Simulation summary

crystal  space group  case  experiment  method  V/N [Å³ per atom]
MoNb₂Si₃Ge₃  C2  -  -  HSE06  14.8
hanawaltite (Hg₇O₃Cl₂)  -  +2% biaxial strain in the (001) plane  unstrained Hg7O3Cl2 (Pbcm): volume 22.09 Å³/atom (diffraction)  CHGNet 0.3.0 (machine-learned potential)  25.7
Cs₄Pb₂Cl₄IBr₃  Amm2  -  -  r²SCAN  42.3
Mn2Cu9Sb  P4/mmm  -  -  OFR2  12.8
IrRhNiAg  Cmm2  -  -  PET-OMat-S (machine-learned potential)  14.6
CaRuFeP2  I-4m2  -  -  TM  14.8
Lu₄FeMg₃  P4/mmm  -  -  HSE06  24.0
perfluoromethane  C2/c  at 2 GPa  CF4 (C2/c) at ambient pressure: volume 13.28 Å³/atom (diffraction)  LDA  9.9
Pd₈CuAuIn₆  I4/mmm  -0.5% uniaxial strain along [100]  -  PBEsol  16.4
PbHg₃SeTe₃  Pmm2  -  -  PBEsol  35.7
BaIr₂Tl₅  Immm  at 4.5 GPa  -  PBEsol  23.7
simple cubic barium bismuth oxide  -  at 2 GPa  BaBiO3 (C2/m) at ambient pressure: volume 16.51 Å³/atom (diffraction)  PBEsol  16.3
CdHg₃MgTe₅  R3m  at 3 GPa  -  HSE06  32.8
Co2TaSi2  I4/mmm  +1.2% biaxial strain in the (100) plane  -  PBEsol  12.6
Ag2ScAlO4  R-3m  -  -  r²SCAN  12.4
BiPOS₂  P4/nmm  at 3 GPa  -  SevenNet-0+D3(BJ) (machine-learned potential)  17.9
W₄C₃  R-3m  -  -  MACE-MPA-0 (machine-learned potential)  11.2
molybdenum diarsenide  Cmc2₁  -1% biaxial strain in the (001) plane  unstrained MoAs2 (C2): volume 16.77 Å³/atom (diffraction)  r²SCAN  16.9
pyrite-type silicon(IV) oxide  -  -  SiO2 (P3221): volume 12.58 Å³/atom (298 K, diffraction)  HSE06  7.2
TiV₂NbO₈  P2/m  at 2.5 GPa  -  PBEsol  10.4
PbN₃Cl  P2₁/m  -  -  MS1  17.7
Tl₂AsGeH  P2₁/m  -  -  rev-vdW-DF2  23.8
C₄H₆O₂  Fdd2  -  -  rVV10  8.9
YOs₂  Fd-3m  -  -  PBEsol+U  17.6
ScGaB₂O₆  R-3  -  -  HSE06  9.3
Y₃RhPd₂Ga₃  P-62m  -  -  PET-OMAD-S (machine-learned potential)  18.9
Mn₂₁B₆As₂  Fm-3m  -  -  PBE  10.1
wurtzite indium monoantimonide  -  +1.2% uniaxial strain along [0001]  unstrained InSb (F-43m): volume 33.85 Å³/atom (diffraction)  MS-PBEl  35.8
GeSiC  Ima2  at 1.5 GPa  -  PBEsol  13.3
ordered Ge₀.₅Si₀.₅O₂  Cmmm  -  -  SevenNet-l3i5 (machine-learned potential)  8.8
CdZn4Se5  I-4m2  -  -  PBEsol  23.5
CoPt₂  I4/mmm  +2% biaxial strain in the (001) plane  -  MACE-MPA-0 (machine-learned potential)  14.5